trigonal CuZnO2 in No. 156 by DFT-r2SCAN -> cell length a 3.190 Å, unit-cell parameter c 15.69 Å, theoretical density 5.800 g/cm^3, average distance from each atom to its closest neighbor 1.943 Å, shortest Zn–neighbor distance in the first coordination shell 1.941 Å, longest Zn–X distance (X = first-shell neighbor) 2.008 Å
Ti2HfMoC4 in C2/m, -2.4% uniaxial strain along [010] by DFT-r2SCAN -> cell length a 10.40 Å, lattice parameter b 3.047 Å, unit-cell parameter c 5.429 Å, theoretical density 8.202 g/cm^3, average distance from each atom to its closest neighbor 2.174 Å, shortest Hf–neighbor distance in the first coordination shell 2.232 Å
monoclinic Mg18FeCo4Ni3 in No. 8 by DFT-PBE -> cell length a 15.10 Å, lattice parameter b 4.352 Å, unit-cell parameter c 14.10 Å, β angle of the conventional unit cell 95.00 deg
rhombohedral Hg7ZnSe3Te5 in No. 160, +2.25% (0001) biaxial strain by DFT-PBEsol -> cell length a 4.573 Å, unit-cell parameter c 86.07 Å, theoretical density 7.491 g/cm^3, average distance from each atom to its closest neighbor 2.720 Å, shortest Zn–neighbor distance in the first coordination shell 2.633 Å, longest Zn–X distance (X = first-shell neighbor) 2.736 Å
cubic LiBaPrTeO6 in No. 216 by DFT-PBE -> cell length a 8.034 Å, theoretical density 6.517 g/cm^3, average distance from each atom to its closest neighbor 2.133 Å
WMoCo2Al4 in Pmm2 by DFT-PBE (remark: not the ground state) -> cell length a 3.509 Å, lattice parameter b 3.859 Å, unit-cell parameter c 8.234 Å, theoretical density 7.531 g/cm^3, average distance from each atom to its closest neighbor 2.589 Å, shortest Co–neighbor distance in the first coordination shell 2.564 Å
hexagonal Gd2O3 in P-3m1, -3% uniaxial strain along [11-20] by DFT-PBEsol -> cell length a 3.743 Å, unit-cell parameter c 5.877 Å, theoretical density 8.683 g/cm^3, average distance from each atom to its closest neighbor 2.282 Å, shortest O–neighbor distance in the first coordination shell 2.223 Å, longest O–X distance (X = first-shell neighbor) 2.719 Å; vs experiment: unstrained Gd2O3 (phase not stated): density = 7.41 g/cm³ (theoretical (fully dense))
monoclinic Hf2TiGeSi4 in No. 6 by DFT-PBE -> cell length a 5.294 Å, lattice parameter b 3.596 Å, unit-cell parameter c 7.093 Å, theoretical density 7.253 g/cm^3, average distance from each atom to its closest neighbor 2.511 Å, β angle of the conventional unit cell 90.03 deg
monoclinic Sb2S3 in No. 12, uniaxial strain ε = -4.5% along [100] by PBE+D3(BJ) -> cell length a 13.39 Å, lattice parameter b 3.822 Å, unit-cell parameter c 9.379 Å, theoretical density 4.757 g/cm^3, average distance from each atom to its closest neighbor 2.506 Å, shortest S–neighbor distance in the first coordination shell 2.476 Å; vs experiment: unstrained Sb2S3 (black, Pnma): density = 4.64 g/cm³ (298 K)
NaMgAs in P4/nmm by DFT-r2SCAN -> cell length a 4.395 Å, unit-cell parameter c 7.107 Å, theoretical density 2.957 g/cm^3, average distance from each atom to its closest neighbor 2.774 Å, shortest Mg–neighbor distance in the first coordination shell 2.679 Å, longest Mg–X distance (X = first-shell neighbor) 2.679 Å; vs experiment: a = 4.417, c = 7.13 Å (diffraction)
orthorhombic RhAl5 in No. 38 by DFT-PBEsol -> cell length a 4.432 Å, lattice parameter b 2.963 Å, unit-cell parameter c 13.80 Å, theoretical density 4.357 g/cm^3, average distance from each atom to its closest neighbor 2.662 Å, shortest Al–neighbor distance in the first coordination shell 2.610 Å
rhombohedral MgB2ZrO6 in No. 148, -0.75% (0001) biaxial strain by DFT-PBEsol -> cell length a 4.721 Å, unit-cell parameter c 15.20 Å, theoretical density 3.960 g/cm^3, average distance from each atom to its closest neighbor 1.525 Å, shortest Zr–neighbor distance in the first coordination shell 2.101 Å, longest Zr–X distance (X = first-shell neighbor) 2.101 Å
tetragonal PdPb2 in No. 140, at 0.5 GPa by DFT-PBEsol -> cell length a 6.863 Å, unit-cell parameter c 5.805 Å, theoretical density 12.65 g/cm^3, average distance from each atom to its closest neighbor 2.936 Å, shortest Pd–neighbor distance in the first coordination shell 2.902 Å, longest Pd–X distance (X = first-shell neighbor) 2.952 Å; vs experiment: PdPb2 (CuAl2 type, I4/mcm) at ambient pressure: a = 6.849, c = 5.833 Å (X-ray diffraction)
rhombohedral Li2TaSbO6 in No. 146 by DFT-PBE -> cell length a 5.188 Å, unit-cell parameter c 13.81 Å, theoretical density 6.384 g/cm^3, average distance from each atom to its closest neighbor 1.983 Å, shortest Sb–neighbor distance in the first coordination shell 1.983 Å, longest Sb–X distance (X = first-shell neighbor) 2.028 Å
orthorhombic Zr3Ti4N7 in No. 71, -2% (100) biaxial strain by DFT-PBE -> cell length a 3.154 Å, lattice parameter b 4.341 Å, unit-cell parameter c 21.41 Å, theoretical density 6.380 g/cm^3, average distance from each atom to its closest neighbor 2.143 Å, shortest Ti–neighbor distance in the first coordination shell 2.118 Å
rhombohedral CdZnTi2O6 in No. 146, -0.5% (0001) biaxial strain by DFT-PBEsol -> cell length a 5.135 Å, unit-cell parameter c 14.29 Å, theoretical density 5.640 g/cm^3, average distance from each atom to its closest neighbor 1.923 Å, shortest Zn–neighbor distance in the first coordination shell 2.031 Å, longest Zn–X distance (X = first-shell neighbor) 2.234 Å
trigonal LaLuO2S in No. 156 by DFT-PBE -> cell length a 3.964 Å, theoretical density 5.722 g/cm^3, average distance from each atom to its closest neighbor 2.240 Å, longest O–X distance (X = first-shell neighbor) 2.358 Å
tetragonal Nd2BiO2 in No. 139, +2% (001) biaxial strain by DFT-PBEsol -> cell length a 4.006 Å, unit-cell parameter c 13.37 Å, theoretical density 8.194 g/cm^3, average distance from each atom to its closest neighbor 2.555 Å, shortest Nd–neighbor distance in the first coordination shell 2.293 Å, longest Nd–X distance (X = first-shell neighbor) 2.293 Å; vs experiment: unstrained Nd2BiO2 (I4/mmm): a = 3.993 Å (powder)
orthorhombic IrNiGe2 in No. 31, -0.5% (001) biaxial strain by DFT-PBE -> cell length a 3.611 Å, lattice parameter b 5.362 Å, unit-cell parameter c 6.182 Å, theoretical density 10.99 g/cm^3, average distance from each atom to its closest neighbor 2.429 Å, shortest Ir–neighbor distance in the first coordination shell 2.428 Å
hexagonal Al2TeSe in No. 187 by PBE+D3(BJ) -> cell length a 3.900 Å, unit-cell parameter c 16.66 Å, theoretical density 3.943 g/cm^3, average distance from each atom to its closest neighbor 2.547 Å, shortest Se–neighbor distance in the first coordination shell 2.503 Å, longest Se–X distance (X = first-shell neighbor) 2.503 Å
tetragonal Na3PaF8 in No. 139 by DFT-r2SCAN -> cell length a 5.422 Å, unit-cell parameter c 10.82 Å, theoretical density 4.720 g/cm^3, average distance from each atom to its closest neighbor 2.255 Å, shortest Pa–neighbor distance in the first coordination shell 2.208 Å, longest Pa–X distance (X = first-shell neighbor) 2.208 Å; vs experiment: a = 5.493, c = 10.97 Å
CoAgSi2 in Pmc21, -1% biaxial strain in the (100) plane by DFT-PBEsol -> cell length a 3.400 Å, lattice parameter b 6.032 Å, unit-cell parameter c 5.322 Å, theoretical density 6.785 g/cm^3, average distance from each atom to its closest neighbor 2.312 Å, shortest Co–neighbor distance in the first coordination shell 2.241 Å
monoclinic Mg2Zn3O5 in No. 8, uniaxial strain ε = +1% along [100] by DFT (LDA) -> cell length a 10.65 Å, lattice parameter b 3.201 Å, unit-cell parameter c 7.810 Å, theoretical density 4.692 g/cm^3, average distance from each atom to its closest neighbor 1.950 Å, shortest Zn–neighbor distance in the first coordination shell 1.951 Å
rock-salt MgSe by DFT-PBE -> cell length a 5.508 Å, theoretical density 4.105 g/cm^3, average distance from each atom to its closest neighbor 2.754 Å; vs experiment: a = 5.451 Å (NaCl type), density = 4.21 g/cm³ (rock salt)